- rutile (titania), (110) slab, t_film = 13.0 Å: r2SCANh computed band gap Eg 3.35 eV [measured: bulk TiO2 (rutile, P42/mnm): band gap = 3.0 eV (direct)]
- trigonal tellurium: MACE-MPA-0 (machine-learned potential) (remark: doubtful: it relaxed to a cell whose proportions differ from the given one's by over 8%) volume 32.6 Å³/atom [measured: volume = 33.94 Å³/atom (diffraction)]
- δ-AuSn (P63/mmc), (10-10) surface, 18.8 Å film: PBE (remark: doubtful: it includes the strain energy of another functional's geometry) specific surface energy 0.51 J/m2
- rock-salt aluminium nitride, (110) slab, t_film = 15.7 Å: BLYP (remark: doubtful: it includes the strain energy of another functional's geometry) specific surface energy 2.64 J/m2
- Ca2NI (R-3m, No. 166), (11-20) slab, t_film = 5.6 Å: RPBE E_vac − E_CBM 2.39 eV
- Mo3ReTe8 (Pmm2, No. 25): PBE density of states N(E) averaged over approximately EF ± 0.4 eV 0.236 states/eV per atom
- TlPbI3 (Cmcm), (110) surface, 8.7 Å film: PBEsol IP 5.90 eV
- quartz (silicon dioxide) (P3_221, No. 154), (0001) slab, t_film = 9.1 Å: LDA IP 8.37 eV [measured: SiO2 (amorphous): ionisation energy = 9.4 eV]
- ordered Al0.25In0.75P (P-43m, No. 215): PBE volume 24.8 Å³/atom
- scandium orthoniobate (Pmc2_1, No. 26), neutral V_O (site 2 of 4), 24-atom cell, chemical potentials of the pure elements: MACE-MPA-0 (machine-learned potential) ΔEf 4.47 eV
- HfPtS2Se2 (Pm), sheet, 1 layer: rev-vdW-DF2 (remark: doubtful) E_vac − E_CBM 5.36 eV
- Pd5Cu2 (C2/m, No. 12): PET-OMat-S (machine-learned potential) Hill-averaged shear modulus GH 44.54 GPa, Young's modulus (Voigt–Reuss–Hill average) 121.9 GPa, Poisson's ratio from the Hill-averaged bulk and shear moduli 0.368, longitudinal acoustic velocity (polycrystalline average) 4.437 km/s, polycrystalline transverse sound velocity 2.026 km/s, Debye temperature (elastic) 279.4 K